First-principles data

When Ta$_{2}$Pt$_{2}$SSe$_{7}$ [Pm, #6] (+2.25% (001) biaxial strain) is calculated with PBE+D3(BJ), the mean density of states in a window of roughly ±0.4 eV centred on E$_{F}$ is 0.364 states/eV per atom, the elastic strain energy is 9.331 meV atom⁻¹ and the mean in-plane stress σ$_{∥}$ (positive = tensile) is 3.231 GPa. When VTa$_{2}$NbS$_{8}$ [Pmmm, #47] (-3% (001) biaxial strain) is calculated with DFT-r2SCAN, the net spin moment is 0.14 μB/atom. We ran DFT (LDA) on GeSe [P6$_{3}$/mmc, #194] and found that its cell volume per atom is 21.5 Å^3/atom. Experiment gives GeSe (Pnma) a volume of 22.57 Å³/atom (diffraction). We ran DFT-r2SCAN on Co$_{3}$PdMn$_{2}$ [P3m1, #156] (strained +6.75% in shear between [0001] and [11$\bar{2}$0]) and found that its net spin moment is 1.59 μB/atom. When VRuNiSi [I$\bar{4}$m2, #119] (P = 16 GPa) is calculated with DFT-PBE, the cell volume per atom is 11.8 Å^3/atom. We ran PBE+U on Pb$_{3}$STe$_{2}$ [P$\bar{3}$m1, #164] and found that its cell volume per atom is 32.3 Å^3/atom. When RhNiCu [I4mm, #107] is calculated with DFT (LDA) (remark: doubtful), the cell volume per atom is 11.5 Å^3/atom. We ran DFT-r2SCAN on Na$_{6}$SiWO$_{8}$ [P2, #3] (-0.5% (100) biaxial strain) and found that its electron effective mass m* is 3.53 m_0. When Al4Se3S [P3m1] is calculated with PET-MAD-S 1.6+D3(BJ) (machine-learned potential), the polycrystalline shear modulus in the Voigt-Reuss-Hill approximation is 18.70 GPa, the Young's modulus (Voigt–Reuss–Hill average) is 47.11 GPa, the stiffness matrix element C11 is 104.4 GPa, the stiffness matrix element C12 is 29.39 GPa, the stiffness matrix element C13 is 10.45 GPa and the stiffness matrix element C33 is 34.25 GPa. We ran DFT-PBE on CuAu-ordered Ga$_{2}$SbAs (remark: without LO-TO splitting) and found that its top zone-centre optical mode is 224 cm⁻¹. We ran r²SCANh on ScInAlN$_{3}$ [P3m1, #156] (+1% (0001) biaxial strain, out-of-plane dimension fixed) and found that its calculated minimum vertical band gap is 3.514 eV. We ran rSCAN on w-AlN and found that its calculated minimum vertical band gap is 4.965 eV. Experimentally, it has a band gap of 6.28 eV (hexagonal, 0 K). We ran DFT-PBEsol on GaIn$_{3}$Sb$_{4}$ [Amm2, #38] and found that its E$_{form}$ is -0.07 eV/atom. We ran DFT-PBEsol on antiperovskite CdCNi$_{3}$ and found that its mean density of states in a window of roughly ±0.2 eV centred on E$_{F}$ is 0.835 states/eV per atom. We ran DFT-PBEsol on KCaLuH6 [P-6m2] and found that its E$_{form}$ is -0.41 eV/atom. We ran DFT-PBE on wurtzite ZnO [P63mc] (-1% uniaxial strain along [0001]) and found that its mean lateral strain ε$_{lat}$ is 0.320 %. We ran DFT (LDA) on TiS2 [P-3m1] and found that its mean density of states in a window of roughly ±0.2 eV centred on E$_{F}$ is 0.205 states/eV per atom and its average v$_{F}$ is 3.550 10⁵ m/s. We ran PET-MAD-S 1.6 (machine-learned potential) on Y$_{2}$AlP$_{3}$ [P$\bar{6}$m2, #187] and found that its cell volume per atom is 21.1 Å^3/atom. We ran PET-MAD-S 1.6 (machine-learned potential) on TaNbN$_{2}$ [P3m1, #156] and found that its polycrystalline shear modulus in the Voigt-Reuss-Hill approximation is 62.94 GPa, its Young's modulus (Voigt–Reuss–Hill average) is 173.6 GPa, its stiffness matrix element C11 is 287.6 GPa, its stiffness matrix element C12 is 192.0 GPa, its stiffness matrix element C13 is 166.2 GPa and its stiffness matrix element C33 is 616.5 GPa. We ran DFT-r2SCAN on CoNi$_{3}$Si$_{8}$ [Pm$\bar{3}$m, #221] (+1% (001) biaxial strain, out-of-plane dimension fixed) (remark: doubtful) and found that its mean density of states in a window of roughly ±0.4 eV centred on E$_{F}$ is 0.149 states/eV per atom. When LuF$_{3}$ [P$\bar{3}$m1, #164] (-1.2% (0001) biaxial strain) is calculated with DFT-PBE, the static dielectric constant ε$_{0}$ is 9.9. When unstrained LuF3 (Pnma) is measured, the static permittivity is 9.093 (along a, 295 K, polarized infrared reflectance). We ran DFT-PBE on trigonal LiNbO$_{3}$ and found that its lattice parameter along the a axis is 5.190 Å, its unit-cell parameter c is 14.02 Å, its ρ is 4.506 g/cm^3 and its mean nearest-neighbour (NN) spacing is 1.924 Å. In the lab, it shows a = 5.148, c = 13.863 Å (hexagonal axes) and a density of 4.64 g/cm³ (298 K). We ran GFN1-xTB (tight binding) on SnSi4Ge5 [Cm] and found that its v$_{L}$ (polycrystal) is 5.443 km s⁻¹, its polycrystalline shear wave velocity is 2.939 km s⁻¹ and its Debye temperature from elastic constants is 339.0 K. When FeCo$_{2}$ [C2/m, #12] (-1.5% (001) biaxial strain) is calculated with PW91, the calculated band gap is 0.00 eV.